According to LDA, Al2Hg2Y [#139] has a formation energy from the elements of -0.50 eV/atom.

According to r2SCAN, AsGa5P2Sb2 [#44] has a mean atomic volume of 24.0 Å³ per atom.

According to r2SCAN, CInYb3 [#221] (uniaxial [111] strain of -1.5%) (remark: doubtful: two programs disagree under PBEsol) has a mean atomic volume of 24.5 Å³ per atom.

At the PET-OMat-S (machine-learned potential) level, CoTi5 [#123] shows a mean atomic volume of 15.8 Å³ per atom.

According to r2SCAN, Cu6LuO8 [#225] has an a-axis lattice constant of 9.174 angstrom, a ρ of 5.887 g cm⁻³ and an average nearest-neighbor distance ⟨d_NN⟩ of 1.933 angstrom.

According to PBEsol, FeLa2MgSe6 [#148] has a mean atomic volume of 22.5 Å³ per atom.

According to PBEsol, vanadium disulfide [#205] (FM configuration) has a mean atomic volume of 16.2 Å³ per atom.

According to r2SCAN, LaIrGa5 [P4/mmm] has a formation energy from the elements of -0.60 eV/atom.

At the PBEsol level, O8Pd4Sr [#166] shows a mean atomic volume of 14.8 Å³ per atom.

According to TPSS, Al2STe2 [#44] has a directionally averaged hole effective mass (harmonic mean) of 0.604 m0.

According to PBEsol, MgSe2Zn [#187] (uniaxial [0001] strain of +1%) has a calculated band gap of 0.00 eV.

According to LDA, Pt7V [#225] (at p = 2 GPa) has a density of states within about 0.2 eV of the Fermi energy of 1.440 states/eV per atom, a spin polarization near the Fermi level of 26.39 % and a largest on-site spin moment of 1.030 μB.

At the PBEsol level, Ag3Ni5 [#65] (remark: without LO-TO splitting) shows a top zone-centre optical mode of 259 cm^-1.

According to SG4, AlGaSe4Sr [#125] has an effective mass of electrons of 0.30 m0.

According to BLYP, Hf3Ru4Zr [#12] (remark: doubtful: it includes the strain energy of another functional's geometry) has a formation energy from the elements of -0.78 eV/atom.

According to HSE06, RbZn4As3 [P4/mmm] has a calculated minimum direct band gap of 0.689 eV. When it is measured, the band gap is 0.58 eV (polycrystal, Arrhenius fit of intrinsic resistivity above 595 K).

According to PET-MAD-S 1.6+D3(BJ) (machine-learned potential), As2C2F12N2Te4 [#14] (at p = 4 GPa) has a mean atomic volume of 15.7 Å³ per atom.

According to PBEsol, Ir2Si [#225] has a frequency of the lowest Γ-point optical mode (negative values denote imaginary frequencies) of 160.0 cm^-1.

At the DD-PBE0 level, C5H16N2O10P2 [#2] (at p = 2 GPa) shows a calculated band gap of 7.39 eV.

According to r2SCAN, Co6NbV [#187] has a mean atomic volume of 11.1 Å³ per atom.

According to BLYP, Rh7Au [Fm-3m] has a formation energy from the elements of 0.10 eV/atom.

At the HSE06 level, LuAsO4 [P4/nbm] shows a calculated band gap of 5.04 eV.

According to HSE06+D3(BJ), bismuth telluride [#42] has a calculated minimum direct band gap of 0.790 eV. In the lab, Bi2Te3 (R-3m) shows a smallest direct gap of 0.18 eV.

At the HSE06 level, Ba2Cd2Cu2O5 [#12] shows a bulk modulus B_0 of 76 GPa.